Computed values

Formula & Symmetry & Case & lab value & Method & Remark & Result \\
\hline
orthorhombic copper metagermanate & - & - & optical gap = 3.5 eV (roughly, at an unstated temperature, from the absorption edge) & HSE12 & not the ground state & theoretical energy band gap 3.63 eV \\
Co7Ge3Si & P3m1 & Sb substituting for Ge (8-fold site), 16.7% Sb & - & PBEsol & doubtful & electron spin polarization in an energy window around E_F -17.04 %; total spin moment per cell 3.541 Bohr magnetons \\
LaNi₃Cu₂ & P6/mmm & neutral La interstitial, 36 atoms per supercell & - & r2SCAN+SOC & - & DOS near E_F (about ±0.4 eV) 0.551 states/eV per atom \\
MgY₂Pt₃Ge₄ & P4̄m2 & neutral Pt-on-Ge antisite (site 2 of 3), 30-atom simulation cell, with respect to the elemental phases & - & PET-MAD-S 1.6 (machine-learned potential) & - & E_f 0.14 eV \\
MgTe & R-3m & sheet, 2 layers & - & rVV10 & - & cleaving energy 0.27 J/m2 \\
Ru3CoNi2 & Cm & (010) surface, 7.8 Å film & - & BEEF-vdW & - & net spin moment 0.32 Bohr magnetons per atom \\
LaI₃ (lanthanum(III) iodide) & Cmcm & two-dimensional crystal, layer count 2 & - & TASK & - & ionization energy 6.33 eV \\
AuAg₅Zn₆ & P1̄ & neutral Au-on-Ag antisite (site 3 of 3), 24 atoms per supercell & - & OFR2 & doubtful: the k-mesh, or the interpolation on it, may be too coarse & DOS near E_F (about ±0.4 eV) 0.235 states/eV per atom \\